Simulation summary

Ba2 O6 Ta1 Ti1 [P4/mmm, no. 123] / GGA-PBEsol / V/N 13 Å3/atom
Ga5AlN6 [Cm] / GFN1-xTB (tight binding) / V/N 13 Å3/atom
NaSr2SiCl [P4mm] / PET-MAD-S 1.6 (machine-learned potential) / V/N 42 Å3/atom
GaAl3O6 [R-3], R-3 order with 50% unlike pairs / GGA-PBE / V/N 9 Å3/atom
Br4 Ca4 Ge1 [P-43m, no. 215] / GGA-PBEsol / V/N 35 Å3/atom
AlInO3 [R-3c] / GGA-PBEsol / V/N 10 Å3/atom
Au1 In1 Te2 [P-6m2, no. 187], at 1 GPa / PBE+D4 / V/N 32 Å3/atom
Co1 Si1 [Pmmn, no. 59] / GGA-PBEsol / V/N 11 Å3/atom
beta-FeB [Pnma], +1% biaxial strain in the (001) plane / GGA-PBE / V/N 8 Å3/atom; vs expt.: unstrained FeB (Pnma): volume = 8.23 Å³/atom (300 K, diffraction)
Cd1 Mn3 Te4 [P-3m1, no. 164] / optB86b-vdW / V/N 24 Å3/atom
Bi1 O6 Rb1 Zr2 [P4/mmm, no. 123] / GGA-PBE / V/N 15 Å3/atom
F1 Mg2 Mo1 N2 [P-6m2, no. 187] / GGA-PBE / V/N 12 Å3/atom
Al1 As3 Ga5 P3 [Cm, no. 8], +2% uniaxial deformation along [100] / GGA-PBEsol / V/N 22 Å3/atom
Pt [Fm-3m] / GGA-PBEsol / V/N 15 Å3/atom; vs expt.: volume = 15.09 Å³/atom (diffraction)
ordered Hg0.5Zn0.5Se [P3m1, no. 156], +0.8% (10-10) biaxial strain / TPSS / V/N 27 Å3/atom
As1 Li1 Mn1 O4 [Pnma, no. 62], +1% uniaxial deformation along [001] / GGA-PBE (remark: not the ground state) / V/N 12 Å3/atom
Ge3 Pd1 Pt3 Si1 [Pm, no. 6], -0.5% (001) biaxial strain / r²SCAN / V/N 16 Å3/atom
TiTaSi4 [F222], -1.6% uniaxial strain along [100] / MACE-MPA-0 (machine-learned potential) / V/N 14 Å3/atom
rutile GeO2 [P42/mnm], at 9 GPa / rigid-ion Morse (force field) / V/N 9 Å3/atom; vs expt.: GeO2 (P42/mnm) at ambient pressure: volume = 9.22 Å³/atom (diffraction)
ordered MgS0.25Te0.75 [P-4m2, no. 115], +1.5% (001) biaxial strain / PET-OMat-S (machine-learned potential) / V/N 31 Å3/atom
C2 Si1 Ta1 [P3m1, no. 156], P3m1 site ordering, fraction of unlike pairs = 38% / PET-OMAD-S (machine-learned potential) / V/N 12 Å3/atom
chalcopyrite ZnGeAs2 [I-42d], +3% biaxial strain in the (001) plane / SevenNet-l3i5 (machine-learned potential) / V/N 24 Å3/atom; vs expt.: unstrained ZnGeAs2 (I-42d): volume = 22.40 Å³/atom (diffraction)
Ge1 Li4 Mg1 O4 [C2/m, no. 12] / PET-OMat-S (machine-learned potential) / V/N 10 Å3/atom
rock-salt AlAs / MACE-MPA-0 (machine-learned potential) / V/N 18 Å3/atom; vs expt.: AlAs (F-43m): volume = 22.67 Å³/atom (diffraction)